DFT results

crystal  space group  case  experimental value  theory  remark  result
InAgO  F-43m  on the lattice of NaAgO  -  PBE  -  lowest zone-center optical phonon frequency (negative if imaginary) 145.5 cm-1
moschelite (dimercury diiodide)  -  at 2 GPa  HgI (tetragonal, I4/mmm) at ambient pressure: density 7.7 g/cm³ (X-ray density); HgI (I4/mmm) at ambient pressure: a = 4.94, c = 11.63 Å  r²SCAN+D3(BJ)  -  a-axis length 4.721 Å; c lattice constant 11.73 Å; mass density 8.325 g/cc; mean distance to the closest neighbouring atom 2.702 Å; minimum first-shell distance around Hg 2.617 Å; maximum distance from Hg to its first-shell neighbors 2.787 Å
A15 V3Ge  Pm-3n, cubic  -3% biaxial strain in the (001) plane  unstrained V3Ge (Pm-3n): volume 13.61 Å³/atom (diffraction)  LDA  -  volume 12 Å³ per atom
CdPtCl6  R-3  -  -  PBEsol  -  calculated Eg (direct) 1.409 eV
TiSnPb2O6  P4/mmm, tetragonal  -  -  PBE  doubtful  hole eff. mass (directional harmonic avg.) 0.538 mₑ
CuCl  Fm-3m  -  CuCl (F-43m): band gap 3.4 eV (direct)  GFN1-xTB (tight binding)  -  calculated Eg (direct) 1.769 eV
MnCs2S2  Ibam, orthorhombic  -0.75% uniaxial strain along [001]  -  WC  -  calculated energy band gap 1.1 eV
SnZrS3Se  P3m1, trigonal  +1.5% biaxial strain in the (0001) plane, other dimensions held  -  HSE06@PBE  -  calculated Eg (direct) 1.987 eV
Al4ZnMgO8  F-43m, cubic  -  -  SevenNet-l3i5 (machine-learned potential)  without LO-TO splitting  ω_max(Γ) 739 cm-1
perovskite-type rubidium niobate  Amm2, orthorhombic  -  volume 13.63 Å³/atom (300 K, diffraction)  SevenNet-l3i5 (machine-learned potential)  -  volume 14 Å³ per atom
YLuO3  P3m1  +3% biaxial strain in the (0001) plane, other dimensions held  -  PBEsol  -  calculated energy band gap 3.6 eV
Cs2SeBr3I3  R3m, rhombohedral  -  -  PBEsol  doubtful  me* 0.31 mₑ